Simulation summary

formula  space group  case  measured  method  remark  result
TaTe₂  #187  -  -  rev-vdW-DF2  -  net spin moment 0.0 μ_B/atom
chalcopyrite LiInSe₂  -  V_In⁰ center, In-rich  -  r2SCAN+rVV10  -  defect formation enthalpy ΔHf 4.6 eV
Ti2AlGe3  Amm2  -  -  DFT-r2SCAN  -  calculated density 5.95 g/cc; formation energy with respect to competing phases -7 meV per atom; cohesive energy Ec 4.57 eV/atom; D(EF) 0.30 per eV per atom
TaTe₄  #130  Sᵢ center  -  r2SCAN+rVV10  -  binding energy (BE) of one additional S atom -1.08 eV; change in cell volume induced by one extra sulfur atom 20.9 Å³; ΔM_tot of the cell on adding one S atom 0.00 μB
monoclinic CuF₂  -  -  ordered moment 0.75 μB (for Cu, at 1.9 K, by neutron diffraction, on a powder)  DFT-r2SCAN  -  largest local moment 0.74 μB; μ_0M_s 0.00 T; energy gain of the FM state over the most stable alternative spin configuration -26.9 meV per magnetic atom
HfZrN  #164  -  -  DFT-r2SCAN  -  cell volume per atom 16 Å3/atom
RuGa₂  #70  -  -  the study of doping limits (r2SCAN+rVV10, against HSE06's band edges)  -  n-type doping limit below the conduction band minimum 0.07 eV; Fermi-level limit for hole doping, measured upward from the top of the valence band -1.13 eV
SrLaCuS3  Pnma  -  SrLaCuS3 (alloy, Pnma): band gap 1.86 eV (diffuse reflectance)  DFT-HSE06  -  theoretical minimum direct band gap 1.97 eV
Ag₂₄RuP₇Te₃₂  #1  -  -  r2SCAN+rVV10  -  E_form 0.0 eV/atom
Fe₂Co₅Sn  #55  -  -  DFT-r2SCAN  -  G-modulus 43 GPa; Young modulus 120 GPa
AlAsO₃  #148  -  -  r2SCAN+D4  -  K0 55 GPa
Magnéli phase V₃O₅  #13  (100) face  -  r2SCAN+U+rVV10  may be polar  specific surface energy 1.6 J m-2